Simulation summary

Cd5ZnSSe5 [Cm]
functional: PET-OMat-S (machine-learned potential)
atomic volume: 28.2 Å3/atom

rutile-type zirconia
functional: PBE
bulk modulus B_0: 198 GPa
expt.: ZrO2 (ZrO2 type, 7-coordinated, P21/c): bulk modulus 210 GPa

h-BN [P63/mmc], -3% uniaxial strain along [11-20]
functional: rev-vdW-DF2
remark: doubtful
hole conductivity effective mass (directional harmonic mean): 0.953 m_e

WVC2 [P3m1, no. 156]
functional: MS2
remark: doubtful: it includes the strain energy of another functional's geometry
ΔH_f: 0.41 eV atom⁻¹

ordered Hf0.25Zr0.25Ti0.5GeSi [C2, no. 5]
functional: PBEsol
lattice constant a: 8.840 angstrom
b: 8.557 angstrom
lattice parameter c: 5.001 angstrom
ρ_calc: 6.745 g/cc
mean nearest-neighbour distance: 2.625 angstrom
angle between the a and c axes of the conventional cell: 90.06 °

ordered Sn0.5Si0.5O2 [C2, no. 5], uniaxial strain ε = +1.6% along [010]
functional: SevenNet-0 (machine-learned potential)
strain energy: 0.502 meV per atom
uniaxial stress (tension positive): 0.517 GPa

gray selenium (Se), at a pressure of 3 GPa
functional: r2SCAN+D3(BJ)
calculated E_g: 0.65 eV
expt.: Se (hexagonal (grey, metallic), P3121) at ambient pressure: band gap 1.79 eV (300 K)

ordered Sn0.25Ge0.75S [Pm, no. 6]
functional: rVV10
calculated E_g: 0.97 eV
expt.: Sn0.25Ge0.75S (Pnma): band gap 1.4 eV (nanostructure, diffuse reflectance)

BaGd [Pm-3m, no. 221], (001) plane strained biaxially by +1%
functional: LDA
mean Fermi velocity ⟨v_F⟩: 1.371 10⁵ m/s
largest atomic spin magnetic moment: 6.838 μ_B
strain energy: 0.188 meV per atom
average in-plane stress (σ_xx + σ_yy)/2 (tensile > 0): 0.069 GPa

RhPt [P4/mmm], +1.6% biaxial strain in the (110) plane
functional: CHGNet 0.3.0 (machine-learned potential)
strain energy: 3.155 meV per atom
average in-plane stress (σ_xx + σ_yy)/2 (tensile > 0): 1.932 GPa

ordered Hf0.25Ti0.75S2 [I-42m, no. 121]
functional: PBE
ρ_calc: 4.162 g/cc
mean nearest-neighbour distance: 2.383 angstrom
lattice constant a: 6.026 angstrom
lattice parameter c: 12.71 angstrom
mean first-shell distance at the Ti site: 2.614 angstrom

CaMn2As2 [P-3m1, no. 164], (0001) plane strained biaxially by +2%, remaining dimensions unchanged
functional: PBE
largest atomic spin magnetic moment: 3.734 μ_B
strain energy: 5.897 meV per atom
average in-plane stress (σ_xx + σ_yy)/2 (tensile > 0): 2.394 GPa